Calculated properties

## Rb2MnCl5Br (I4mm)
r2SCAN0 results
V/N: 27.8 Å³/atom

## RaPdO3 (radium palladium oxide) (P63mc)
PET-MAD-S 1.6 (machine-learned potential) results
V/N: 15.3 Å³/atom

## AlGa4As3N2 (C2)
DFT (PBEsol) results
V/N: 17.1 Å³/atom

## InTaO4 (I41md)
DFT (r2SCAN) results
V/N: 12.3 Å³/atom
expt.: InTaO4 (P2/c): volume 11.98 Å³/atom (diffraction)

## intermetallic Ru7Pt (Fmm2)
DFT (r2SCAN) results
V/N: 13.7 Å³/atom

## bct elemental silicon (I4/mmm), -0.75% uniaxial strain along [001]
DFT (LDA) results
V/N: 20.8 Å³/atom
expt.: unstrained Si (Fd-3m): volume 20.02 Å³/atom (300 K, diffraction)

## CoIrGeSi (Pmn21)
DFT (PBEsol) results
V/N: 13.4 Å³/atom

## Y3As2Bi (P-3m1), -1.6% biaxial strain in the (0001) plane
hybrid DFT (HSE06) results
V/N: 26.1 Å³/atom

## Hf2C (hafnium carbide) (P-31m)
rVV10 results
V/N: 16.5 Å³/atom

## CaSbO2Cl (P21/m)
PBEsol+D3(BJ) results
V/N: 17.9 Å³/atom

## BaScAgS2Te (Cmcm)
DFT (r2SCAN) results
V/N: 26.9 Å³/atom

## rhombohedral Bi2Te3 (R-3m)
GFN1-xTB (tight binding) results
V/N: 30.3 Å³/atom
expt.: volume 33.87 Å³/atom (diffraction)

## PdAlF6 (C2/m)
r2SCAN+rVV10 results
V/N: 11.7 Å³/atom

## CaCd2La (Fm-3m)
DFT (r2SCAN) results
V/N: 29.1 Å³/atom

## intermetallic PdPt5Sn2 (I4/mmm)
DFT (PBEsol) results
V/N: 16.0 Å³/atom

## ordered Na0.5Li0.5AuF4 (C2/m), +3.6% biaxial strain in the (001) plane
DFT (r2SCAN) results
V/N: 14.7 Å³/atom

## Mg2TaN3 (Cmc21)
PET-MAD-S 1.6+D3(BJ) (machine-learned potential) results
V/N: 13.1 Å³/atom

## intermetallic Au3Ag (Pmm2)
r2SCAN+rVV10+SOC results
V/N: 17.0 Å³/atom

## RbY2AgS4 (P-6m2)
DFT (LDA) results
V/N: 22.7 Å³/atom

## MgZn5CdSe7 (magnesium zinc cadmium selenide) (Cm)
MACE-MPA-0 (machine-learned potential) results
V/N: 25.0 Å³/atom

## In7P2As3Sb2 (R3m)
DFT (PBEsol) results
V/N: 29.1 Å³/atom

## zinc-blende lead monoselenide
DFT (LDA) results
V/N: 37.1 Å³/atom
expt.: PbSe (Fm-3m): volume 28.71 Å³/atom (diffraction)

## ZrCu2Ga2 (I4/mmm)
DFT (LDA) results
V/N: 14.7 Å³/atom

## D022 Pd3Nb
optB86b-vdW results
V/N: 15.3 Å³/atom
expt.: volume 14.90 Å³/atom (diffraction)